How well do first-principles methods describe Tl2PtCl6 (Fm-3m)?

Density
- calculated, DFT (PBE): 5.3 g/cm³
- calculated, r2SCAN+rVV10: 5.95 g/cm³
- calculated, HSE06 hybrid DFT: 5.397 g/cm³
- calculated, HSEsol: 5.89 g/cm³
- calculated, r2SCAN meta-GGA: 5.685 g/cm³
- measured: 5.76 g/cm³ (290 K)

Lattice constant a
- calculated, HSE06 hybrid DFT: 10.02 Å
- calculated, r2SCAN meta-GGA: 9.844 Å
- measured: 9.779 Å (298 K, X-ray powder diffraction)
- measured: 9.78 Å (K2PtCl6 type (J1_1))
- measured: 9.76 Å (K2PtCl6 type)
- measured: 9.775 Å (K2PtCl6 type)

Volume
- calculated, PET-OMat-S (machine-learned potential): 28.52 Å³/atom
- calculated, r2SCAN meta-GGA: 26.5 Å³/atom
- calculated, HSEsol: 25.59 Å³/atom
- calculated, HSE06 hybrid DFT: 27.91 Å³/atom
- calculated, DFT (PBEsol): 25.34 Å³/atom
- calculated, DFT (PBE): 28.44 Å³/atom
- calculated, r2SCAN+SOC: 26.43 Å³/atom
- calculated, WC: 24.32 Å³/atom
- calculated, r2SCAN+rVV10: 25.3 Å³/atom
- calculated, PET-OMAD-S (machine-learned potential): 25.15 Å³/atom
- measured: 25.79 Å³/atom (diffraction)